First-principles data

PBE+D3(BJ) gives the (1 0 0) surface plane of ordered Mg0.5Zn0.5O (#31) (t_film = 9.9 Å) a computed band-gap energy of 2.2 eV. Experimentally, Mg0.5Zn0.5O (alloy, P63mc) has a band gap of 4.5 eV (film).
DFT-PBE predicts that the (0 0 1) surface plane of K2NiF4-type CrSr2O4 (t_film = 12.7 Å) has a computed band-gap energy of 0.0 eV. In experiments on CrSr2O4 (I4/mmm), the band gap is 0.3 eV (film, in-plane optical conductivity).
DFT-PBE gives the (0 0 1) surface plane of Si (silicon) (#12) (film thickness: 14.1 Å, termination: H) a computed band-gap energy of 0.8 eV. When bulk Si (phase not stated) is measured, the band gap is 1.12 eV (near room temperature).
DFT-PBE predicts that a (11-20)-oriented film of CaKCO3F (ca. 8 Å thick, outermost oxygen exchanged for selenium) has a computed band-gap energy of 2.7 eV.
rev-vdW-DF2 predicts that a 2D sheet of SnZnS2 (#160) (2 layers thick) has a computed band-gap energy of 1.3 eV.
HSE06@PBE predicts that the (11-20) surface of Al3As2Sb (P3m1) (10.3 Å film) has a computed band-gap energy of 1.1 eV.
DFT (r2SCAN) gives the (10-10) surface of wurtzite AlN (P63mc) (16.3 Å film) a computed band-gap energy of 3.2 eV. Experimentally, bulk AlN (wurtzite, P63mc) has a band gap of 6.1 eV (0 K).
hybrid DFT (HSE06) gives HfSnGeSiO8 (#47) a computed band-gap energy of 3.0 eV.
hybrid DFT (HSE06) gives BiSbAsPO10 (#1) a computed band-gap energy of 2.6 eV.
DFT-PBEsol gives the (0001) surface plane of Fe2Mn (#164) (t_film = 9.5 Å) (remark: doubtful) a computed band-gap energy of 0.0 eV.
LAK predicts that the (1 1 0) surface plane of zincblende cadmium telluride (#216) (t_film = 7.0 Å) has a computed band-gap energy of 1.8 eV. Experiment gives bulk CdTe (cubic, F-43m) a band gap of 1.44 eV (direct).
hybrid DFT (HSE06) gives InAl5As2P4 (#1) a computed band-gap energy of 2.1 eV.
hybrid DFT (HSE06) gives the (1 1 0) surface plane of thortveitite-type magnesium pyroarsenate (t_film = 10.3 Å) (remark: doubtful: the cells may differ in a second way, such as a distortion that only some of them made, so their differences needn't come from the stated change) a computed band-gap energy of 5.0 eV.
DFT (LDA) gives Ca2ZrHfO6 (Fm-3m) a computed band-gap energy of 3.4 eV.
HSEsol predicts that NaAgTiWO6 (R3) has a computed band-gap energy of 3.0 eV.
PBE0@PBE gives a 2D sheet of CdI2-type hafnium disulfide (3 layers thick) a computed band-gap energy of 2.7 eV. Experimentally, bulk HfS2 (1T, CdI2-type, P-3m1) has a band gap of 1.99 eV (300 K, optical absorption).
hybrid DFT (HSE06) predicts that Sc3InO6 (#146) has a computed band-gap energy of 5.6 eV.
DFT (r2SCAN) predicts that the (0001) surface plane of SnO2 (tin dioxide) (#152) (t_film = 8.3 Å) has a computed band-gap energy of 2.3 eV. When SnO2 (P42/mnm) is measured, the band gap is 3.5 eV (n-type electrode).
hybrid DFT (HSE06) predicts that beta-quartz germanium dioxide has a computed band-gap energy of 5.1 eV. When GeO2 (amorphous) is measured, the optical gap is 5.63 eV.
DFT (r2SCAN) predicts that a sheet of VBr3 (R-3) (2 layers) has a computed band-gap energy of 0.4 eV.
hybrid DFT (HSE06) predicts that K2AgBi (Cmcm) has a computed band-gap energy of 1.2 eV.
rSCAN predicts that Bi3Ca8SbO2 (#38) has a computed band-gap energy of 1.1 eV.
PW91 predicts that the (11-20) surface of CuPt-ordered Ga2PAs (R3m) (3.9 Å film) has a computed band-gap energy of 1.8 eV. As measured, bulk GaP0.5As0.5 (alloy, F-43m) has a band gap of 2.05 eV.
DFT (r2SCAN) gives the (010) surface of Ti2SiGe (P-6m2) (7.0 Å film) a computed band-gap energy of 0.0 eV.
hybrid DFT (HSE06) predicts that zincblende aluminum phosphide (#216) has a computed band-gap energy of 2.3 eV. Experimentally, it has a band gap of 2.45 eV (300 K, indirect).
DFT (LDA) predicts that Ti2NiCoO6 (#146) has a computed band-gap energy of 0.0 eV.
DFT (LDA) predicts that the (1 0 0) surface plane of θ-alumina (t_film = 5.7 Å) has a computed band-gap energy of 4.4 eV. In the lab, bulk Al2O3 (θ, C2/m) shows a band gap of 7.4 eV.
DFT-PBEsol predicts that the (1 1 0) surface plane of Ni2LaSiGe (#107) (t_film = 6.2 Å) has a computed band-gap energy of 0.0 eV.
PBE0 predicts that α-NaFeO2-type potassium bismuth sulfide has a computed band-gap energy of 2.9 eV. Measurements on KBiS2 (R-3m) find a band gap of 1.55 eV (powder, diffuse reflectance).
PBE0@PBE predicts that a sheet of Al5GaSe6 has a computed band-gap energy of 3.4 eV.
hybrid DFT (HSE06) gives the (0 1 0) surface plane of ordered Hf0.5Ti0.5O2 (#11) (t_film = 3.8 Å) a computed band-gap energy of 5.8 eV. In experiments on Hf0.5Ti0.5O2 (orthorhombic, Pbcn), the optical gap is 3.42 eV (film, as deposited, indirect allowed transition, XPS Hf:Ti 0.48:0.52, optical absorption).
WC predicts that the (10-10) surface plane of Al3Cu (#164) (t_film = 9.7 Å) has a computed band-gap energy of 0.0 eV.